Calculated properties

[r²SCAN] Li5 Sb1 Sn1 Zn1 (space group No. 160): ion-clamped dielectric constant (r²SCAN) = 15.65
[r²SCAN+U] F8 H2 Mn5 (space group No. 60): cell volume per atom = 12 Å^3/atom
[GGA-PBE] B6 Gd2 Os1 (space group No. 51): heat of formation = -0.6 eV atom⁻¹
[r²SCAN+rVV10] strontium gallium tantalate (space group No. 87): density ρ = 7.11 g/cm³, atomization energy per atom = 6.32 eV atom⁻¹
[r²SCAN] F4 K1 Mo1 (space group No. 63): calculated energy band gap = 2.5 eV
[r²SCAN] Li6 Rb1 Se3 (space group No. 164): net magnetic moment μ = 0.0 μ_B/atom
[r²SCAN+rVV10] MoO2Br2 (space group Cm): net magnetic moment μ = 0.0 μ_B/atom
[HSE06+D3] palladium dichloride (space group No. 12): cell volume per atom = 23 Å^3/atom; vs lab value: PdCl2 (Pnnm): volume 23.33 Å³/atom (diffraction)